Relaxed structures from a DFT study of interstitial Co in HfSiO4 (I41/amd)

They can include metastable forms and reference structures, such as a clean host or a free molecule. Learned potentials proposed many of the starting structures, and made any amorphous part.

A periodic cell (CoHf16O64Si16, charge +4, atomic moments summing to 0.9 μB), relaxed in r2SCAN with forces of up to 0.22 eV/Å left:
97
Lattice="6.5812 -6.5812 5.9708 6.5812 6.5812 5.9708 -6.5812 -6.5812 5.9708" pbc="T T T"
Co 1.636 0.136 1.489
O -1.196 -1.704 2.62
O 1.274 -1.387 2.624
Si -0.006 -1.582 3.72
Hf 3.394 1.658 3.765
O 3.339 -0.446 4.129
O 3.306 -2.883 4.161
O 0.087 -2.833 4.742
O -0.025 -0.373 4.8
Hf 0.022 -4.931 5.184
Si 3.296 -1.647 5.237
O -2.12 -4.877 5.521
O 2.049 1.627 5.524
O 2.055 -4.95 5.647
O 4.468 -4.965 5.636
O 4.503 1.662 5.619
O -4.647 -5.202 6.116
O 4.51 -1.653 6.311
O 2.072 -1.643 6.3
Si 3.243 1.64 6.649
Hf 6.384 4.785 6.614
Si -3.13 -4.889 6.732
Si 3.259 -4.94 6.737
Hf 0.003 -1.653 6.715
Hf 6.575 -1.633 6.724
O -0.051 -6.152 7.102
O -0.018 -3.728 7.095
O 6.431 -3.734 7.091
O 6.585 0.416 7.109
O 6.644 2.844 7.116
O 6.383 -6.22 7.157
O 3.256 0.432 7.742
O 3.243 2.855 7.738
O -3.11 -6.22 7.761
O 3.324 -6.152 7.816
O -3.158 -3.734 7.826
O 3.291 -3.728 7.824
Hf 3.263 -8.217 8.213
Si 0.014 -4.94 8.181
Si 6.402 -4.889 8.185
Hf 3.27 -1.654 8.203
Si 6.613 1.619 8.187
Hf -3.111 -8.379 8.303
O -1.155 -8.274 8.639
O 1.239 -8.206 8.614
O -1.237 -1.654 8.607
O 5.333 -1.669 8.642
O 7.772 -1.692 8.608
O 1.201 -1.643 8.618
O 7.919 -5.202 8.802
O 5.381 1.655 9.232
O -1.195 -4.965 9.281
O 1.218 -4.95 9.27
O 7.801 1.613 9.291
O 5.393 -4.877 9.398
Hf 3.359 1.654 9.54
Si 0.062 -8.246 9.719
Hf 3.251 -4.931 9.735
Si 6.564 -1.672 9.704
Si -0.023 -1.646 9.681
Hf 9.842 1.598 9.718
O 3.238 -9.485 10.109
O 3.308 -7.026 10.114
O 9.809 -2.885 10.101
O 3.297 -0.372 10.117
O 9.841 -0.45 10.103
O 3.186 -2.833 10.175
O 0.045 -9.467 10.786
O 0.012 -7.031 10.786
O -0.033 -2.883 10.757
O 6.618 -2.904 10.78
O -0.066 -0.447 10.79
O 6.547 -0.446 10.776
Hf -0.122 -11.504 11.151
Si 3.29 -8.253 11.184
Hf 0.014 -4.984 11.17
Si 9.791 -1.664 11.169
Si 3.278 -1.582 11.197
Hf 6.493 -4.927 11.35
O 2.053 -4.968 11.598
O 4.473 -4.926 11.657
O 4.522 -8.252 12.246
O 2.082 -8.275 12.281
O 4.469 -1.704 12.297
O 11.009 -1.693 12.25
O 8.615 -1.625 12.276
O 2 -1.388 12.295
Si 3.242 -4.963 12.702
Hf 6.59 -1.637 12.678
O 6.6 -6.149 13.146
O 6.613 -3.725 13.151
O 3.269 -6.167 13.779
O 3.211 -3.738 13.773
Hf 3.28 -8.213 14.164
Si 6.611 -4.941 14.239
O 5.351 -4.921 15.269
O 7.806 -4.955 15.363

A periodic cell (CoHf16O64Si16, charge +5), relaxed in r2SCAN with forces of up to 0.22 eV/Å left:
97
Lattice="6.5812 -6.5812 5.9708 6.5812 6.5812 5.9708 -6.5812 -6.5812 5.9708" pbc="T T T"
Co 1.576 0.196 1.514
O 1.254 -1.367 2.644
O -1.208 -1.704 2.651
Si -0.002 -1.605 3.734
Hf 3.399 1.685 3.781
O 3.281 -2.859 4.169
O 3.323 -0.419 4.154
O 0.091 -2.872 4.743
O -0.006 -0.446 4.88
Hf 0.033 -4.925 5.201
Si 3.29 -1.628 5.25
O -2.103 -4.892 5.556
O 2.045 1.645 5.561
O 4.505 1.699 5.638
O 2.064 -4.925 5.671
O 4.486 -4.941 5.665
O -4.652 -5.115 6.119
O 2.073 -1.638 6.327
O 4.509 -1.633 6.314
Hf 6.378 4.8 6.648
Hf 6.584 -1.561 6.695
Si 3.252 1.662 6.676
Si -3.145 -4.858 6.75
Si 3.279 -4.933 6.76
Hf 0.012 -1.666 6.754
O 6.464 -6.296 7.06
O -0.033 -6.114 7.141
O -0.009 -3.712 7.106
O 6.575 0.469 7.093
O 6.463 -3.631 7.206
O 6.667 2.871 7.169
O -3.143 -6.193 7.781
O 3.246 -6.165 7.814
O -3.122 -3.699 7.842
O 3.255 0.448 7.76
O 3.263 2.868 7.771
O 3.333 -3.724 7.856
Hf 3.273 -8.213 8.234
Si 0.022 -4.896 8.218
Hf 3.28 -1.634 8.213
Si 6.625 1.629 8.214
Hf -3.163 -8.342 8.317
O -1.219 -1.638 8.626
O 1.217 -1.642 8.645
O 5.34 -1.543 8.612
O 7.81 -1.491 8.556
O -1.175 -8.242 8.69
O 1.228 -8.197 8.661
Si 6.557 -4.279 8.653
O 7.952 -5.147 8.863
O 5.381 -5.134 9.331
O -1.185 -4.933 9.308
O 1.227 -4.903 9.298
O 5.4 1.618 9.273
O 7.809 1.563 9.321
Si 6.599 -1.62 9.611
Hf 3.355 1.657 9.576
Hf 3.265 -4.944 9.731
Si -0.01 -1.618 9.702
Hf 9.867 1.621 9.741
Si 0.047 -8.223 9.767
O 6.705 -3.251 10.046
O 3.266 -9.477 10.13
O 3.314 -7.021 10.125
O 9.788 -2.855 10.104
O 3.297 -0.365 10.129
O 9.845 -0.424 10.137
O 3.243 -2.821 10.193
O 0.038 -9.431 10.841
O 0.018 -6.985 10.796
O -0.029 -2.841 10.789
O -0.07 -0.379 10.761
O 6.559 -0.638 10.876
Hf -0.098 -11.466 11.247
Si 3.308 -8.242 11.199
Hf 0.024 -4.937 11.196
Si 9.772 -1.65 11.191
Si 3.29 -1.563 11.221
Hf 6.51 -5.078 11.379
O 2.074 -4.955 11.613
O 4.5 -4.886 11.652
O 2.098 -8.25 12.281
O 4.539 -8.235 12.262
O 4.491 -1.699 12.323
O 8.568 -1.693 12.277
O 10.989 -1.67 12.276
O 2.013 -1.356 12.319
Si 3.266 -4.931 12.71
Hf 6.583 -1.553 12.832
O 6.602 -3.693 13.078
O 6.6 -6.129 13.197
O 3.336 -6.135 13.789
O 3.207 -3.71 13.784
Hf 3.308 -8.184 14.168
Si 6.613 -4.87 14.25
O 5.366 -4.834 15.291
O 7.814 -4.878 15.365

A periodic cell (CoHf16O64Si16, charge +5, atomic moments summing to 1.8 μB), relaxed in r2SCAN with forces of up to 0.27 eV/Å left:
97
Lattice="6.5812 -6.5812 5.9708 6.5812 6.5812 5.9708 -6.5812 -6.5812 5.9708" pbc="T T T"
Co 1.564 0.201 1.506
O -1.207 -1.7 2.645
O 1.254 -1.357 2.645
Si -0.007 -1.602 3.734
Hf 3.401 1.685 3.782
O 3.282 -2.859 4.171
O 3.327 -0.421 4.154
O 0.092 -2.87 4.74
O -0.007 -0.446 4.881
Hf 0.032 -4.921 5.199
Si 3.29 -1.629 5.252
O -2.104 -4.89 5.556
O 2.044 1.641 5.558
O 4.505 1.698 5.636
O 2.063 -4.928 5.669
O 4.485 -4.942 5.666
O -4.656 -5.118 6.127
O 2.075 -1.641 6.33
O 4.511 -1.634 6.314
Hf 6.375 4.791 6.641
Hf 6.588 -1.56 6.697
Si 3.251 1.659 6.672
Si -3.141 -4.859 6.752
Si 3.276 -4.934 6.76
Hf 0.014 -1.665 6.754
O 6.466 -6.29 7.056
O -0.033 -6.115 7.14
O -0.007 -3.713 7.104
O 6.574 0.468 7.092
O 6.463 -3.635 7.212
O 6.669 2.868 7.165
O -3.152 -6.192 7.782
O 3.246 -6.165 7.813
O -3.13 -3.697 7.841
O 3.255 0.446 7.759
O 3.261 2.866 7.768
O 3.33 -3.724 7.854
Hf 3.276 -8.213 8.237
Si 0.025 -4.896 8.216
Hf 3.276 -1.635 8.219
Si 6.623 1.628 8.213
Hf -3.156 -8.344 8.317
O -1.218 -1.639 8.625
O 1.216 -1.64 8.645
O 5.343 -1.549 8.613
O 7.813 -1.486 8.556
O -1.171 -8.244 8.692
O 1.229 -8.199 8.659
Si 6.546 -4.278 8.665
O 7.951 -5.149 8.856
O 5.377 -5.136 9.337
O -1.185 -4.933 9.304
O 1.23 -4.905 9.296
O 5.399 1.618 9.271
O 7.807 1.563 9.321
Si 6.605 -1.619 9.613
Hf 3.357 1.659 9.573
Hf 3.275 -4.94 9.736
Si -0.011 -1.614 9.703
Hf 9.865 1.623 9.737
Si 0.051 -8.225 9.767
O 6.718 -3.248 10.049
O 3.263 -9.479 10.13
O 3.313 -7.022 10.125
O 9.787 -2.855 10.102
O 3.298 -0.361 10.134
O 9.847 -0.422 10.136
O 3.241 -2.818 10.194
O 0.042 -9.431 10.844
O 0.021 -6.987 10.796
O -0.029 -2.846 10.783
O -0.066 -0.388 10.773
O 6.56 -0.635 10.876
Hf -0.105 -11.467 11.233
Si 3.31 -8.245 11.197
Hf 0.027 -4.938 11.194
Si 9.77 -1.65 11.189
Si 3.296 -1.563 11.223
Hf 6.502 -5.076 11.38
O 2.073 -4.955 11.613
O 4.498 -4.885 11.658
O 2.101 -8.249 12.281
O 4.54 -8.236 12.262
O 4.494 -1.699 12.327
O 8.569 -1.691 12.277
O 10.988 -1.672 12.274
O 2.015 -1.349 12.327
Si 3.263 -4.927 12.713
Hf 6.582 -1.556 12.829
O 6.606 -3.696 13.079
O 6.599 -6.13 13.197
O 3.334 -6.131 13.79
O 3.2 -3.707 13.787
Hf 3.312 -8.178 14.168
Si 6.612 -4.872 14.25
O 5.364 -4.834 15.291
O 7.813 -4.882 15.366

A periodic cell (CoHf16O64Si16, charge +5, atomic moments summing to 3.8 μB), relaxed in r2SCAN with forces of up to 0.35 eV/Å left:
97
Lattice="6.5812 -6.5812 5.9708 6.5812 6.5812 5.9708 -6.5812 -6.5812 5.9708" pbc="T T T"
Co 1.508 0.226 1.524
O -1.192 -1.691 2.635
O 1.253 -1.423 2.661
Si -0.004 -1.625 3.742
Hf 3.377 1.69 3.795
O 3.323 -0.428 4.141
O 3.292 -2.864 4.163
O 0.071 -2.883 4.759
O -0.008 -0.456 4.876
Hf 0.034 -4.926 5.215
Si 3.29 -1.631 5.244
O -2.093 -4.895 5.572
O 2.054 1.645 5.585
O 4.505 1.691 5.64
O 2.077 -4.93 5.665
O 4.508 -4.949 5.669
O -4.647 -5.055 6.013
O 2.074 -1.644 6.321
O 4.513 -1.632 6.304
Hf 6.412 4.762 6.628
Si -3.18 -4.828 6.72
Hf 6.588 -1.567 6.699
Si 3.261 1.658 6.692
Si 3.29 -4.937 6.756
Hf 0.011 -1.671 6.755
O 6.484 -6.257 7.116
O -0.026 -6.122 7.146
O -0.002 -3.712 7.114
O 6.578 0.463 7.088
O 6.482 -3.626 7.238
O 6.653 2.849 7.156
O -3.246 -6.166 7.76
O 3.262 -6.168 7.809
O -3.155 -3.694 7.837
O 3.329 -3.722 7.841
O 3.262 0.445 7.775
O 3.278 2.864 7.784
Hf 3.283 -8.218 8.239
Si 0.017 -4.902 8.218
Hf 3.28 -1.636 8.216
Si 6.614 1.617 8.217
Hf -3.169 -8.362 8.289
O -1.219 -1.635 8.627
O 1.218 -1.639 8.641
O 5.346 -1.515 8.605
O 7.812 -1.474 8.565
O -1.176 -8.236 8.678
O 1.229 -8.204 8.654
Si 6.549 -4.213 8.719
O 7.921 -5.084 8.986
O 5.367 -5.086 9.347
O -1.202 -4.946 9.294
O 1.224 -4.912 9.296
O 5.394 1.615 9.278
O 7.804 1.574 9.32
Si 6.597 -1.574 9.619
Hf 3.344 1.647 9.598
Hf 3.28 -4.943 9.727
Si -0.007 -1.611 9.701
Hf 9.864 1.613 9.739
Si 0.046 -8.223 9.755
O 3.271 -9.478 10.131
O 3.317 -7.027 10.123
O 6.681 -3.179 10.095
O 9.802 -2.853 10.112
O 3.293 -0.379 10.138
O 9.857 -0.422 10.14
O 3.269 -2.834 10.169
O 0.031 -9.43 10.832
O 0.019 -6.993 10.793
O -0.03 -2.857 10.773
O -0.049 -0.401 10.787
O 6.566 -0.595 10.882
Hf -0.086 -11.456 11.187
Si 3.309 -8.246 11.199
Hf 0.025 -4.953 11.184
Si 3.299 -1.593 11.217
Si 9.788 -1.647 11.196
Hf 6.517 -5.074 11.356
O 2.074 -4.956 11.611
O 4.501 -4.906 11.66
O 2.097 -8.244 12.279
O 4.536 -8.237 12.267
O 4.505 -1.702 12.32
O 8.585 -1.687 12.28
O 11.011 -1.671 12.276
O 2.041 -1.452 12.319
Si 3.266 -4.947 12.708
Hf 6.591 -1.557 12.813
O 6.597 -3.695 13.063
O 6.59 -6.132 13.176
O 3.326 -6.143 13.793
O 3.213 -3.731 13.789
Hf 3.308 -8.185 14.172
Si 6.607 -4.873 14.223
O 7.804 -4.881 15.336
O 5.369 -4.841 15.278

A periodic cell (CoHf16O64Si16, charge +2, atomic moments summing to 2.9 μB), relaxed in r2SCAN with forces of up to 0.14 eV/Å left:
97
Lattice="6.5812 -6.5812 5.9708 6.5812 6.5812 5.9708 -6.5812 -6.5812 5.9708" pbc="T T T"
O 1.223 -1.683 2.646
O -1.223 -1.606 2.659
Si 0.004 -1.663 3.718
Hf 3.298 1.671 3.684
O 3.347 -2.898 4.044
O 3.181 -0.401 4.334
O -0.084 -2.883 4.796
O 0.085 -0.439 4.829
Hf -0.014 -4.976 5.186
Si 3.355 -1.784 5.185
O -4.519 -4.974 5.622
O -2.096 -4.98 5.626
O 4.49 -4.954 5.611
O 2.056 -4.936 5.608
O 4.517 1.732 5.585
O 2.062 1.844 5.659
Co 1.726 -0.01 6.119
O 2.066 -1.896 6.241
O 4.507 -1.756 6.304
Si -3.311 -4.976 6.711
Si 3.273 -4.965 6.685
Hf -0.157 -1.821 6.737
Hf 6.575 -1.663 6.687
Si 3.372 1.777 6.698
Hf 6.563 4.921 6.691
O -0.004 -6.196 7.101
O 6.576 -6.171 7.108
O -0.05 -3.796 7.114
O 6.576 -3.735 7.109
O 6.551 0.419 7.098
O 6.558 2.855 7.116
O 3.189 0.386 7.567
O -3.316 -6.175 7.82
O 3.265 -6.175 7.769
O 3.276 -3.765 7.792
O -3.303 -3.743 7.775
O 3.357 2.873 7.85
Hf -3.309 -8.275 8.134
Hf 3.279 -8.216 8.206
Si -0.022 -5.009 8.196
Si 6.576 -4.953 8.18
Hf 3.309 -1.739 8.214
Si 6.555 1.629 8.184
O 1.193 -8.257 8.6
O -1.253 -8.213 8.607
O -1.24 -1.698 8.605
O 1.193 -1.671 8.559
O 7.775 -1.651 8.601
O 5.345 -1.637 8.6
O -1.238 -4.988 9.263
O 1.196 -4.971 9.262
O 5.343 -4.943 9.259
O 7.771 -4.935 9.293
O 5.325 1.587 9.255
O 7.771 1.636 9.266
Si -0.025 -8.247 9.679
Hf 3.247 -4.97 9.667
Si -0.002 -1.664 9.677
Si 6.562 -1.622 9.669
Hf 9.855 1.601 9.664
Hf 3.27 1.653 9.731
O 3.267 -0.45 10.039
O 3.264 -9.46 10.125
O 3.259 -7.026 10.096
O 3.282 -2.881 10.089
O 9.85 -2.865 10.08
O 9.851 -0.448 10.097
O 6.532 -2.837 10.746
O -0.012 -0.445 10.748
O -0.021 -9.471 10.75
O -0.029 -7.034 10.764
O 0.011 -2.882 10.751
O 6.577 -0.432 10.762
Hf 6.454 -4.827 11.112
Hf -0.021 -11.538 11.175
Si 3.24 -8.236 11.178
Hf 0.002 -4.952 11.172
Si 9.857 -1.66 11.18
Si 3.272 -1.645 11.154
O 2.054 -4.964 11.572
O 4.472 -4.978 11.572
O 2.062 -1.646 12.24
O 4.487 -1.644 12.236
O 2.043 -8.237 12.265
O 4.456 -8.23 12.262
O 8.64 -1.683 12.258
O 11.075 -1.669 12.258
Si 3.255 -4.969 12.657
Hf 6.57 -1.652 12.676
O 6.625 -6.184 13.08
O 6.508 -3.739 13.064
O 3.267 -6.177 13.743
O 3.269 -3.744 13.711
Hf 3.242 -8.239 14.176
Si 6.568 -4.932 14.164
O 5.349 -4.983 15.223
O 7.802 -4.931 15.216

A periodic cell (CoHf16O64Si16, charge +2, atomic moments summing to 2.9 μB), relaxed in r2SCAN with forces of up to 0.42 eV/Å left:
97
Lattice="6.5812 -6.5812 5.9708 6.5812 6.5812 5.9708 -6.5812 -6.5812 5.9708" pbc="T T T"
O 1.203 -1.727 2.645
O -1.241 -1.55 2.593
Si -0.023 -1.635 3.717
Hf 3.298 1.627 3.741
O 3.266 -0.453 4.146
O 3.313 -2.898 4.158
O -0.083 -2.861 4.779
O -0.003 -0.418 4.789
Hf -0.051 -4.939 5.204
Si 3.271 -1.668 5.229
O -4.5 -4.951 5.623
O -2.089 -4.958 5.641
O 2.024 -4.867 5.568
O 4.497 1.629 5.639
O 2.063 1.628 5.665
O 4.503 -5.011 5.812
O 2.045 -1.667 6.297
O 4.482 -1.673 6.315
Si -3.298 -4.952 6.726
Si 3.125 -4.839 6.713
Hf -0.022 -1.655 6.718
Hf 6.564 -1.648 6.725
Si 3.286 1.613 6.721
Hf 6.738 4.766 6.681
O 0.002 -6.159 7.122
O -0.008 -3.725 7.128
O 6.642 -3.722 7.107
O 6.559 0.397 7.12
O 6.554 2.806 7.12
Co 4.903 -6.519 7.168
O 6.771 -6.156 7.176
O 3.097 -6.161 7.744
O -3.323 -6.169 7.803
O -3.305 -3.733 7.797
O 3.176 -3.704 7.832
O 3.283 0.412 7.808
O 3.291 2.827 7.81
Hf -3.283 -8.238 8.227
Si -0.017 -4.945 8.204
Si 6.67 -4.867 8.236
Hf 3.271 -1.634 8.214
Si 6.558 1.594 8.207
Hf 3.151 -8.356 8.275
O 1.162 -8.261 8.636
O -1.245 -8.225 8.62
O -1.238 -1.65 8.64
O 5.352 -1.671 8.621
O 7.789 -1.664 8.631
O 1.199 -1.619 8.636
O 5.315 -5.006 9.129
O 1.196 -4.964 9.295
O -1.229 -4.95 9.287
O 5.344 1.618 9.283
O 7.78 1.624 9.262
O 7.805 -4.879 9.358
Si -0.054 -8.238 9.711
Hf 3.242 -4.923 9.74
Si 6.567 -1.663 9.704
Si -0.018 -1.643 9.71
Hf 3.288 1.607 9.714
Hf 9.83 1.629 9.65
O 3.267 -9.461 10.124
O 3.264 -7.032 10.087
O 3.307 -2.878 10.122
O 9.872 -2.878 10.118
O 3.292 -0.444 10.12
O 9.837 -0.424 10.145
O -0.041 -9.456 10.779
O -0.031 -7.029 10.785
O 0.026 -2.885 10.775
O 6.54 -2.886 10.781
O -0.026 -0.449 10.838
O 6.579 -0.443 10.78
Hf 0.067 -11.485 11.159
Si 3.274 -8.227 11.199
Hf -0.018 -4.981 11.176
Hf 6.589 -4.947 11.235
Si 3.331 -1.662 11.188
Si 9.825 -1.668 11.183
O 4.494 -4.957 11.574
O 2.061 -4.946 11.61
O 2.053 -8.228 12.268
O 4.49 -8.225 12.274
O 2.119 -1.686 12.273
O 8.643 -1.709 12.293
O 4.518 -1.643 12.282
O 11.086 -1.644 12.26
Si 3.291 -4.953 12.677
Hf 6.553 -1.652 12.679
O 6.547 -6.16 13.107
O 6.547 -3.732 13.117
O 3.288 -6.163 13.764
O 3.298 -3.736 13.758
Hf 3.275 -8.247 14.169
Si 6.547 -4.95 14.193
O 5.352 -4.958 15.309
O 7.782 -4.945 15.26

A periodic cell (CoHf16O64Si16, charge -3), relaxed in r2SCAN with forces of up to 0.25 eV/Å left:
97
Lattice="6.5812 -6.5812 5.9708 6.5812 6.5812 5.9708 -6.5812 -6.5812 5.9708" pbc="T T T"
O -1.168 -1.515 2.584
O 1.219 -1.646 2.678
Si -0.022 -1.627 3.726
Hf 3.303 1.651 3.698
O 3.273 -2.864 4.164
O 3.261 -0.436 4.151
O -0.046 -2.853 4.797
O -0.034 -0.424 4.818
Si 3.232 -1.648 5.232
Hf -0.097 -4.928 5.254
O -4.4 -5.79 5.485
O 4.492 -4.964 5.649
O 2.02 1.597 5.647
O -2.123 -4.902 5.669
O 2.035 -4.938 5.67
O 4.478 1.622 5.655
O 2 -1.661 6.291
O 4.432 -1.609 6.327
Si -3.543 -4.777 6.649
Si 3.279 -4.949 6.723
Hf -0.097 -1.651 6.718
Si 3.242 1.625 6.716
Hf 6.568 4.971 6.707
Hf 6.511 -1.543 6.791
O 6.598 -6.121 7.143
O -0.02 -6.156 7.157
O -0.027 -3.724 7.163
O 6.495 -3.66 7.183
O 6.52 0.502 7.16
O 6.535 2.912 7.169
O 3.215 2.879 7.715
O 3.27 -6.159 7.821
O -3.416 -6.087 7.825
O 3.281 -3.737 7.809
O 3.244 0.417 7.796
O -2.984 -3.774 8
Hf 3.313 -8.252 8.233
Hf -3.322 -8.147 8.193
Si -0.015 -4.946 8.237
Si 6.56 -4.91 8.222
Hf 3.263 -1.671 8.216
Si 6.556 1.697 8.25
O 1.186 -8.267 8.646
O -1.24 -8.204 8.637
O 1.185 -1.666 8.639
O 5.347 -1.657 8.63
O -1.248 -1.637 8.618
O 7.762 -1.639 8.704
O 5.336 -4.958 9.3
O 1.219 -4.941 9.299
O 7.758 -4.88 9.315
O 5.349 1.614 9.318
O 7.784 1.676 9.305
O -1.175 -5.025 9.363
Si -0.026 -8.218 9.727
Hf 3.264 -5.033 9.746
Si -0.045 -1.682 9.7
Si 6.529 -1.641 9.741
Hf 9.885 1.64 9.73
Hf 3.25 1.62 9.802
O 3.704 -9.444 9.88
O 3.462 -0.552 9.988
O 3.19 -7.124 10.135
O 9.836 -0.429 10.135
O 3.251 -2.924 10.155
O 9.801 -2.879 10.192
O -0.09 -9.424 10.816
O -0.039 -7.001 10.804
O -0.052 -2.907 10.769
O 6.503 -2.858 10.814
O -0.054 -0.495 10.791
O 6.531 -0.425 10.816
Hf 0.156 -11.568 11.198
Si 3.178 -8.504 11.181
Hf -0.025 -4.944 11.226
Hf 6.56 -4.94 11.2
Si 3.262 -1.64 11.183
Si 9.824 -1.635 11.212
O 4.478 -4.976 11.619
O 2.045 -4.951 11.659
Co 1.612 -9.758 11.998
O 4.451 -8.269 12.264
O 2.043 -1.741 12.269
O 4.467 -1.599 12.293
O 8.599 -1.609 12.282
O 11.057 -1.635 12.277
O 2.024 -7.828 12.422
Si 3.278 -4.938 12.727
Hf 6.548 -1.641 12.717
O 6.545 -6.158 13.108
O 6.535 -3.722 13.1
O 3.345 -6.109 13.841
O 3.292 -3.689 13.769
Hf 3.228 -8.284 14.13
Si 6.548 -4.936 14.182
O 7.791 -4.928 15.22
O 5.362 -4.924 15.273

A periodic cell (CoHf16O64Si16, charge -3), relaxed in r2SCAN with forces of up to 0.26 eV/Å left:
97
Lattice="6.5812 -6.5812 5.9708 6.5812 6.5812 5.9708 -6.5812 -6.5812 5.9708" pbc="T T T"
O -1.189 -1.703 2.634
O 1.246 -1.692 2.614
Si 0.037 -1.686 3.698
Hf 3.282 1.679 3.707
O 3.289 -2.849 4.128
O 3.346 -0.421 4.132
O 0.071 -0.46 4.736
O 0.028 -2.877 4.802
Hf -0.038 -4.952 5.229
Si 3.375 -1.639 5.194
O 2.066 -4.954 5.645
O -4.513 -4.929 5.621
O -2.089 -4.923 5.632
O 2.119 1.715 5.564
O 4.546 1.655 5.649
O 4.521 -4.971 5.726
O 2.183 -1.697 6.283
O 4.586 -1.658 6.278
Hf 0.143 -1.722 6.644
Si 3.275 -4.959 6.734
Si -3.301 -4.924 6.718
Hf 6.643 -1.652 6.733
Si 3.287 1.652 6.681
Hf 6.607 4.92 6.697
O 0.466 0.361 7.039
O -0.004 -6.216 7.145
O 6.617 -6.192 7.121
O 0.039 -3.79 7.118
O 6.592 -3.735 7.134
O 6.613 2.84 7.119
O 6.529 0.413 7.157
O -3.282 -6.173 7.763
O 3.248 -6.186 7.792
O -3.307 -3.709 7.79
O 3.278 -3.727 7.795
O 3.279 0.423 7.756
O 3.253 2.855 7.787
Hf -3.259 -8.305 8.178
Hf 3.309 -8.226 8.213
Si 0.005 -4.989 8.213
Si 6.601 -4.971 8.2
Hf 3.306 -1.645 8.19
Si 6.56 1.642 8.231
O -1.189 -8.261 8.638
O 1.243 -8.237 8.622
O -1.183 -1.691 8.596
O 1.242 -1.694 8.606
O 5.351 -1.676 8.642
O 7.772 -1.688 8.617
O 5.361 -5.006 9.229
O -1.209 -4.95 9.283
O 1.22 -4.956 9.292
O 7.817 -4.96 9.257
O 5.287 1.625 9.256
O 7.659 1.823 9.415
Si 0.037 -8.237 9.708
Si 0.026 -1.668 9.68
Si 6.58 -1.679 9.708
Hf 3.185 1.645 9.668
Hf 9.805 1.653 9.664
Hf 3.308 -4.89 9.751
O 3.205 -2.784 10.034
O 3.277 -9.443 10.104
O 3.379 -7.02 10.095
O 9.916 -2.842 10.105
O 3.297 -0.397 10.113
O 9.938 -0.409 10.156
O 0.112 -9.401 10.836
O 0.023 -7.005 10.769
O 0.032 -2.879 10.774
O 6.61 -2.877 10.794
O -0.01 -0.455 10.762
O 6.591 -0.442 10.763
Hf -0.027 -11.496 11.176
Si 3.35 -8.219 11.186
Hf 0.089 -4.959 11.22
Si 9.902 -1.655 11.194
Si 3.299 -1.636 11.171
Hf 6.488 -5.003 11.277
O 4.436 -4.52 11.405
O 2.141 -5.051 11.606
O 4.61 -8.348 12.209
O 4.524 -1.645 12.242
O 2.133 -8.185 12.262
O 2.091 -1.655 12.252
O 8.675 -1.651 12.263
O 11.108 -1.673 12.286
Hf 6.598 -1.733 12.685
Si 3.476 -5.167 12.754
O 6.573 -3.754 13.121
Co 5.12 -6.575 13.185
O 3.347 -3.757 13.759
O 2.536 -6.024 13.991
Hf 3.29 -8.043 14.158
Si 6.331 -5.051 14.167
O 7.683 -5.011 15.251
O 5.342 -4.64 15.476

A periodic cell (CoHf16O64Si16, charge +2, atomic moments summing to 2.9 μB), relaxed in r2SCAN with forces of up to 0.46 eV/Å left:
97
Lattice="6.5812 -6.5812 5.9708 6.5812 6.5812 5.9708 -6.5812 -6.5812 5.9708" pbc="T T T"
Co 1.631 0.103 1.699
O -1.213 -1.689 2.645
O 1.234 -1.576 2.67
Si -0.025 -1.632 3.75
Hf 3.364 1.697 3.776
O 3.301 -0.422 4.11
O 3.322 -2.859 4.162
O 0.029 -2.85 4.807
O -0.029 -0.397 4.8
Hf 0.026 -4.924 5.22
Si 3.291 -1.618 5.229
O 4.496 -4.928 5.639
O -2.051 -4.849 5.577
O 2.074 1.649 5.597
O 4.508 1.667 5.648
O 2.077 -4.929 5.65
O -4.543 -5.012 5.834
O 2.07 -1.622 6.299
O 4.507 -1.606 6.306
Si 3.287 -4.922 6.736
Si -3.173 -4.844 6.709
Hf 0.002 -1.637 6.731
Hf 6.579 -1.613 6.725
Si 3.27 1.656 6.711
Hf 6.449 4.833 6.662
O -0.018 -6.142 7.133
O 0.003 -3.707 7.138
O 6.492 -3.681 7.11
O 6.587 0.437 7.129
O 6.603 2.855 7.129
O 6.373 -6.136 7.187
O -3.071 -6.135 7.765
O 3.309 -6.138 7.815
O -3.214 -3.695 7.831
O 3.291 -3.703 7.813
O 3.272 0.446 7.797
O 3.269 2.872 7.792
Hf 3.277 -8.21 8.23
Si 0.009 -4.925 8.21
Si 6.431 -4.821 8.226
Hf 3.284 -1.633 8.218
Si 6.593 1.639 8.214
Hf -3.126 -8.365 8.265
O -1.158 -8.246 8.638
O 1.242 -8.201 8.628
O -1.22 -1.623 8.636
O 1.214 -1.621 8.635
O 5.352 -1.642 8.641
O 7.789 -1.643 8.624
O 7.816 -5.009 9.107
O -1.195 -4.921 9.314
O 1.216 -4.933 9.297
O 7.802 1.649 9.299
O 5.368 1.652 9.269
O 5.331 -4.838 9.373
Si 0.054 -8.219 9.722
Hf 3.258 -4.918 9.733
Si -0.002 -1.621 9.708
Si 6.577 -1.643 9.71
Hf 9.866 1.627 9.728
Hf 3.314 1.656 9.668
O 3.26 -9.449 10.133
O 3.306 -7.003 10.126
O 9.843 -2.851 10.125
O 3.309 -0.395 10.145
O 9.859 -0.422 10.126
O 3.228 -2.839 10.156
O 0.031 -9.435 10.788
O 0.012 -7.001 10.788
O -0.012 -2.856 10.784
O 6.621 -2.872 10.78
O -0.016 -0.427 10.822
O 6.568 -0.428 10.793
Hf -0.042 -11.479 11.175
Si 3.293 -8.221 11.206
Hf 0.015 -4.951 11.194
Si 3.288 -1.614 11.216
Si 9.829 -1.634 11.196
Hf 6.552 -4.928 11.258
O 2.069 -4.94 11.623
O 4.503 -4.932 11.649
O 2.078 -8.224 12.288
O 4.516 -8.224 12.278
O 4.508 -1.699 12.294
O 11.044 -1.663 12.273
O 8.639 -1.62 12.288
O 2.065 -1.531 12.332
Si 3.28 -4.959 12.703
Hf 6.602 -1.633 12.687
O 6.598 -6.136 13.119
O 6.604 -3.713 13.122
O 3.283 -6.156 13.79
O 3.274 -3.745 13.788
Hf 3.289 -8.202 14.182
Si 6.599 -4.927 14.207
O 5.367 -4.92 15.272
O 7.8 -4.931 15.314
